[r2SCAN+rVV10] CdCl2-type cobaltous chloride, uniaxial ε_[11-20] = +1.6%, ε⊥ = 0: magnetic moment = 1.00 μB per atom
[DFT-LDA] TaNb2VN4 (R3m, rhombohedral), pressure: 4.5 GPa: DOS near EF (about ±0.2 eV) = 0.594 states/eV per atom
[GFN1-xTB (tight binding)] Mo3ReS8 (Imm2, orthorhombic), uniaxial [100] strain of -1.5% (remark: doubtful: it relaxed to a cell whose proportions differ from the given one's by over 8%): average volume per atom = 17.6 Å3/atom
[GGA-PBEsol] A15 trichromium silicide, (110) biaxial strain, ε = -2%: average volume per atom = 10.8 Å3/atom [experiment: unstrained Cr3Si (Pm-3n): volume 11.81 Å³/atom (diffraction)]
[MACE-MPA-0 (machine-learned potential)] ordered AlAs0.5Sb0.5 (P-4m2, tetragonal), (001) biaxial strain, ε = +2%: lowest q = 0 optical phonon frequency ν_opt (minus sign if imaginary) = 81.15 cm⁻¹
[rev-vdW-DF2] CdPbO2 (P4mm, tetragonal) (remark: doubtful): lattice parameter c = 3.925 angstrom
[GFN1-xTB (tight binding)] ordered Ge0.25Si0.75 (P3m1, trigonal): arithmetic mean of the Voigt and Reuss shear moduli = 41.50 GPa, E_VRH = 106.3 GPa, elastic tensor component C11 = 144.2 GPa, elastic tensor component C12 = 54.45 GPa, elastic tensor component C13 = 42.04 GPa, elastic tensor component C33 = 162.6 GPa
[r2SCAN meta-GGA] ZnCd5Te6 (P31m, trigonal), (0001) biaxial strain, ε = +1%: average volume per atom = 34.5 Å3/atom
[GGA-PBE] TaNbC2 (P-6m2), +1.2% biaxial strain in the (10-10) plane: lattice parameter c = 10.85 angstrom, mass density = 10.60 g/cm³, average nearest-neighbor distance = 2.229 angstrom, shortest Ta–neighbor distance in the first coordination shell = 2.193 angstrom, first-shell Ta bond distance (max.) = 2.336 angstrom, relative change in the (10-10) interplanar spacing = -0.717 %
[MACE-MPA-0 (machine-learned potential)] Y3InO (Pm-3m): longitudinal acoustic velocity (polycrystalline average) = 4.746 km s⁻¹, transverse acoustic velocity vT in polycrystalline form = 2.807 km s⁻¹, elastic-constant Debye temperature TD = 328.3 K
[GGA-PBE] MnNiCl4 (Cmmm, orthorhombic) (remark: doubtful: the gap is so narrow that the bands may be crossed or inverted): computed energy gap = 0.13 eV
[GGA-PBE] alpha-copper indium selenide: average volume per atom = 25.5 Å3/atom [experiment: volume 24.24 Å³/atom (diffraction)]
[rSCAN] Cd2BiI, ultrathin sheet (remark: doubtful): E_vac − EF = 4.10 eV
[revPBE] zinc-blende indium monoarsenide (F-43m, cubic), strained +5.4% in shear between [001] and [110]: E(ε) − E(0) = 8.730 meV per atom, stress in shear = 1.724 GPa
[MACE-MPA-0+D3(BJ) (machine-learned potential)] ordered MgS0.5Te0.5 (P3m1, trigonal), (11-20) biaxial strain, ε = +2% (remark: without LO-TO splitting): highest-frequency Γ mode without LO–TO splitting = 324 cm⁻¹
[HSE06@PBE] HgBe3S4 (P3m1, trigonal): computed energy gap = 1.98 eV